DFT results

compound & space group & functional & calculated VBM–CBM gap [eV] & measured \\
\hline
CsInS$_{2}$ & C2/c & HSE06 & 3.3 & - \\
ScZrCu$_{2}$GeSi & I4mm & r²SCAN & 0.0 & - \\
BiTi$_{11}$Ge$_{11}$TaO$_{48}$ & Amm2 & HSE06 & 1.7 & - \\
BS & C2/m & HSE06 & 3.4 & BS (rhombohedral layered r-BS, R-3m): band gap = 3.1 eV (powder, 300 K, UV-visible absorption spectroscopy) \\
CrTi$_{4}$O$_{11}$ & P2$_{1}$/m & r2SCAN+rVV10 & 1.2 & - \\
potassium octafluorotantalate (K$_{3}$TaF$_{8}$) & P6$_{3}$mc & HSE06 & 5.8 & - \\
Sc$_{23}$CmTe$_{12}$S$_{24}$ & Pmm2 & HSE06 & 1.5 & - \\
Hf$_{3}$Co$_{4}$Sb$_{3}$ & P3m1 & r²SCAN & 0.0 & - \\
Cs$_{2}$Cd$_{3}$S$_{4}$ & Ibam & DD-RSH-CAM with spin-orbit coupling & 3.9 & - \\
Ba$_{7}$Hf$_{4}$Nb$_{2}$O$_{19}$ & I4/mmm & r²SCAN & 0.0 & - \\
Mg$_{2}$ZnTe$_{3}$ & Cc & r2SCAN+rVV10 & 2.6 & - \\
Ba3IrO6 & P21/c & HSE06 & 2.0 & - \\
SrCdS$_{2}$ & R$\bar{3}$m & G0W0 with spin-orbit coupling & 3.5 & - \\
CsGaS2-mC16 & C2/c & QSGW & 5.9 & - \\
LiMoPd$_{3}$ & I4mm & r²SCAN & 0.0 & - \\
SrRh$_{2}$O$_{4}$ & Pnma & evGW0 & 2.2 & - \\
CeTi14Sn4TcO40 & P-1 & HSE06 & 3.0 & - \\
Ba2Ag2ZnO2Se2 & Cmce & r²SCAN & 1.5 & - \\
RbHfAsS & P2$_{1}$/c & HSE06 & 0.8 & - \\
Cs$_{2}$Ca$_{2}$BiSb & Pmma & HSE06 & 1.9 & - \\
CaSiP$_{2}$ & I$\bar{4}$2d & HSE06 & 2.0 & - \\
Ba2SrVO4N & P21/c & HSE06 & 3.9 & - \\
Bi$_{2}$ZrO$_{4}$Se & P4/mmm & DD-r2SCANH with spin-orbit coupling & 1.2 & - \\
Ir$_{8}$Pt$_{2}$Be$_{3}$Ga$_{7}$ & P4mm & r²SCAN & 0.0 & - \\